DFT results

A15 Ti3Pt, ε_biax = +2% in the (111) plane, all other strains zero by r²SCAN -> frequency of the lowest Γ-point optical mode (negative values denote imaginary frequencies) 107.8 cm-1
Ti2GaSn in I-4m2 by PET-OMat-S (machine-learned potential) -> bulk modulus K 107 GPa
monoclinic Ag2Cu3Al2 in C2/m, -3% uniaxial deformation along [001] by r2SCAN-L -> density of states within about 0.2 eV of the Fermi energy 0.264 states/eV per atom
tetragonal MnBeZn2O4 in I-42m, -0.8% uniaxial deformation along [110] by r2SCAN+rVV10 -> cell volume per atom 10.5 A^3/atom
orthorhombic CsAuS in Cmcm by vdW-DF3-opt2 -> E_form -0.86 eV atom⁻¹
Ga3AlBP5 in R3m, -0.75% uniaxial strain along [11-20] by r²SCAN -> cell volume per atom 18.6 A^3/atom
WCo3AlCu in I4/mmm by HSE12s (remark: doubtful: the cell isn't fully relaxed) -> cell volume per atom 13.3 A^3/atom
tetragonal Mn3Ge in I4/mmm, under biaxial strain of +0.5% in the (100) plane by r²SCAN (remark: not the ground state) -> net magnetization 2.38 μB per atom [expt.: unstrained Mn3Ge (D0_22, I4/mmm): saturation moment per atom = 0.23 μB (298 K, composition Mn3.4Ge)]
cubic SnHg3S4 in P-43m by r²SCAN -> cell volume per atom 27.8 A^3/atom
monoclinic In3Al3As2N3Sb in Cm by r²SCAN (remark: doubtful: the cell and its end members may not have kept one structure) -> In3Al3As5Sb–In3Al3N5Sb mixing energy (Cm endmembers as reference) 166.0 meV per atom
SnGe5Si2 in R3m by r²SCAN -> theoretical minimum direct energy gap 0.245 eV
rutile lead dioxide, +1.5% strain along [100], no Poisson relaxation by SOGGA (remark: without LO-TO splitting) -> highest Γ-point phonon frequency 604 cm-1 [expt.: unstrained PbO2 (P42/mnm): highest zone-centre phonon = 653 cm⁻¹ (Raman)]
trigonal Ga6N5As in P31m by GFN1-xTB (tight binding) -> G_VRH 46.16 GPa, polycrystalline Young's modulus (Hill) 117.1 GPa, elastic modulus C11 152.9 GPa, elastic modulus C12 55.36 GPa, elastic modulus C13 43.01 GPa, elastic modulus C33 168.0 GPa
tetragonal ZrInZn2 in I-4m2 by r²SCAN -> product of resistivity and electron mean free path in the ab plane 10.46 10⁻¹⁶ Ω m², product of resistivity and electron mean free path along the c direction 7.479 10⁻¹⁶ Ω m²
rhombohedral ZnLaAg2 in R-3m, constrained to the MgLaAg2 lattice by WC -> theoretical E_gap 0.00 eV
tetragonal aluminum phosphide in P42/mnm, -1.5% uniaxial deformation along [001] by r²SCAN -> cell volume per atom 21.3 A^3/atom
cubic KBa2ReO6 in Fm-3m by vdW-DF3-opt2 -> cell volume per atom 16.0 A^3/atom
rhombohedral YTlSe2 in R-3m by HSE06 -> theoretical E_gap 1.83 eV
trigonal MgLaNi2As2 in P-3m1 by LDA -> E_form -0.84 eV atom⁻¹
trigonal MgHgS2 in P3m1 by PBEsol -> cell volume per atom 24.0 A^3/atom
Hf2AlN MAX phase by MACE-MPA-0 (machine-learned potential) -> G_VRH 85.99 GPa, polycrystalline Young's modulus (Hill) 216.0 GPa, elastic modulus C11 255.0 GPa, elastic modulus C12 78.81 GPa, elastic modulus C13 106.2 GPa, elastic modulus C33 237.3 GPa
monoclinic AgHg2GaSe3S in Cm by r²SCAN -> max. Γ phonon freq. (computed cell) 316.2 cm-1, AgHg2GaSe4–AgHg2GaS4 mixing energy (I-42m endmembers as reference) 2.055 meV per atom
cubic Mn8N in Fm-3m by optB86b-vdW (remark: doubtful: the result may owe much to the strain of another method's geometry) -> density of states within about 0.2 eV of the Fermi energy 1.419 states/eV per atom, spin polarization near EF 6.33 %, largest local magnetic moment (spin contribution) 3.447 Bohr magnetons
rhombohedral NaAuF6 in R-3m, pressurized to 1.5 GPa by M06 -> theoretical minimum direct energy gap 5.566 eV